Calculated properties

HT-PtTiGe; r2SCAN meta-GGA; elastic Debye temperature θD 357.1 K
orthorhombic GaAg2BSe4 (Aem2); r2SCAN meta-GGA (remark: doubtful: it includes the strain energy of another functional's geometry); E − E(I-4 ordering) 35.79 meV atom⁻¹
Zn2CrS4 (Aem2); PET-OMat-S (machine-learned potential) (remark: doubtful: it includes the strain energy of another functional's geometry); E − E(I-42m ordering) 110.2 meV atom⁻¹
trigonal Mn2SrF6 (P-31m); DD-r²SCANH; net magnetic moment μ 1.1 μB/atom
wolframite-type TaGaO4, (001) biaxial strain, ε = +1%; r²SCANh; computed bandgap 5.0 eV [experiment: unstrained TaGaO4 (P2/c): band gap = 4.61 eV (powder, diffuse reflectance)]
TlInCl6 (C2), -1.2% biaxial strain in the (001) plane; PBEsol+D3(BJ); computed smallest valence-to-conduction band gap at the same k-point 2.639 eV
triclinic Ni8Pt2FeMn5 (P-1), (001) biaxial strain, ε = -2%; DFT (PBEsol); net magnetic moment μ 1.1 μB/atom
hexagonal Bi2VZr3Ta3 (P-62m); SOGGA; E_f -0.1 eV atom⁻¹